Simulation summary

At the PET-OMAD-S (machine-learned potential) level, the (110) Zr2PtCu surface in P4/mmm, #123 (4.7 Å film) shows a surface energy of 1.52 J/m2.
At the PBEsol level, ThCoGa4 in Cmcm, #63 shows a formation energy of -0.53 eV/atom.
At the PET-OMat-S (machine-learned potential) level, AgAlTe2 in Fdd2 shows a volume of 31.5 Å³/atom. When AgAlTe2 (I-42d) is measured, the volume is 29.31 Å³/atom (diffraction).
According to PBE, hexagonal diyttrium dioxide sulfide in P-3m1, #164 has a volume of 16.6 Å³/atom.
According to SevenNet-0 (machine-learned potential), the point defect Ca_i⁰ in fluorite calcium difluoride (24-atom cell, F-rich) has a formation energy of 16.74 eV.
According to r2SCAN, rocksalt rubidium hydride (remark: doubtful: it includes the strain energy of another functional's geometry) has a formation energy of -0.26 eV/atom. When RbH (Fm-3m) is measured, the formation enthalpy is -54.3 kJ/mol, or -0.281 eV/atom (B1, 298.15 K).
At the PBE+D3 level, a sheet of cadmium dichloride in R-3m, #166 (2 layers) shows an ionization potential of 8.01 eV.
At the GFN1-xTB (tight binding) level, SnPt3S6Se2 in P3m1, #156 shows a computed gap between filled and empty levels of 0.000 eV.
According to PBE+U, the (11-20) Be3ZnS2Se2 surface in R3m, #160 (3.6 Å film) (remark: doubtful: it includes the strain energy of another functional's geometry) has a surface energy of 0.23 J/m2.
According to PBEsol, the point defect V_Si⁰ (site 1 of 4) in Si2CGe in P3m1, #156 (32-atom cell) has a density of states within about 0.4 eV of the Fermi level of 0.195 states/eV per atom.
At the PBEsol level, the (010) PtPdSi2 surface in Pmc2_1, #26 (18.0 Å film) shows a mean distance to the nearest neighbour of 2.405 Å, a distance between the film's outermost nuclei of 16.75 Å and a shortest distance between two atoms of 2.362 Å.
At the PBEsol level, SnC in Pnnm shows a density of states within about 0.2 eV of the Fermi level of 0.100 states/eV per atom.
According to PBE, the point defect Se_W⁰ (next to 4 S and 2 Se) in a sheet of W2MoS4Se2 (27-atom cell) (remark: doubtful) has an electron affinity of 5.12 eV.
At the MACE-MPA-0 (machine-learned potential) level, the (11-20) CdHgS2 surface in P3m1, #156 (4.2 Å film) shows a surface energy of 0.17 J/m2.
At the r2SCAN level, the (0001) Nb3S4 surface in P6_3/m, #176 (6.7 Å film) shows a density of states within about 0.2 eV of the Fermi level of 0.479 states/eV per atom.
At the PBE level, a (11-20) film of PdTe (about 10 Å thick, with Ca for the outermost Pd) shows a computed band gap of 0.00 eV.